Simulation summary

formula	symmetry	system	method	remark	result	measured
Fe2TiO4	I41/amd	-	DFT (r2SCAN)	-	magnetic moment 0.00 μ_B/atom	Fe2TiO4 (spinel, Fd-3m): saturation moment per atom 0.0514 μB
Cs$_3$CuO	P6$_3$/mmc, hexagonal	uniaxially strained by -0.5% along [1-100]	DFT (PBEsol)	-	lattice parameter along the a axis 7.753 Å; c-axis lattice parameter 6.984 Å; ρ$_{calc}$ 4.359 g/cc; average nearest-neighbour interatomic distance 2.984 Å; shortest Cu–neighbor distance in the first coordination shell 3.876 Å; longest center-to-vertex distance in the Cu coordination polyhedron 4.207 Å	-
CuH	P63mc	-1% biaxial strain in the (10-10) plane	DFT (PBE)	-	lowest Γ-point phonon frequency excluding acoustic modes (imaginary reported as negative) 88.34 cm^-1	-
InCrBr3	P21/c	-1.5% biaxial strain in the (001) plane	rev-vdW-DF2	doubtful: the gap is so narrow that the bands may be inverted	m$_e$* 1.15 m₀	-
SC16 aluminum arsenide	-	-	PET-OMat-S+D3(BJ) (machine-learned potential)	-	G$_{Hill}$ 38.37 GPa; Young's modulus E in the Hill approximation 97.54 GPa; C$_{11}$ 121.2 GPa; C$_{12}$ 45.99 GPa; C$_{44}$ 38.89 GPa; Poisson's ratio from the Hill-averaged bulk and shear moduli 0.271	AlAs (F-43m): shear modulus 42.4 GPa, Young's modulus 116 GPa, Poisson's ratio 0.27
AuTe2I	Pmma	-0.8% uniaxial strain along [010]	DFT (r2SCAN)	-	lattice parameter along the a axis 13.03 Å; b 4.059 Å; c-axis lattice parameter 4.817 Å; ρ$_{calc}$ 7.552 g/cc; average nearest-neighbour interatomic distance 2.888 Å; shortest Au–neighbor distance in the first coordination shell 2.707 Å	AuTe2I (Pmma): a = 12.579, b = 4.056, c = 4.741 Å (diffraction, on the paper's own axes)
In$_4$GaYN$_6$	Cm, monoclinic	-	PET-MAD-S 1.6 (machine-learned potential)	-	atomic volume 15.2 Å3/atom	-
dizirconium silicide	R-3m, rhombohedral	-	DFT (LDA)	-	atomic volume 20.5 Å3/atom	Zr2Si (I4/mcm): volume 19.29 Å³/atom (diffraction)
PbSi$_7$C$_8$	P3m1, trigonal	-	PET-OMat-S (machine-learned potential)	without LO-TO splitting	top zone-centre optical mode 895 cm^-1	-
Ru$_2$Co$_3$Ni$_3$	P4mm, tetragonal	-	MACE-MPA-0 (machine-learned potential)	-	atomic volume 11.7 Å3/atom	-
Sc$_2$In$_2$AlGaN$_6$	Pm, monoclinic	-	MACE-MPA-0+D3(BJ) (machine-learned potential)	-	formation energy from the elements -0.88 eV/atom	-
K2TaNbO6	P4/mmm	-	hybrid DFT (HSE06)	-	computed minimum direct band gap 3.313 eV	-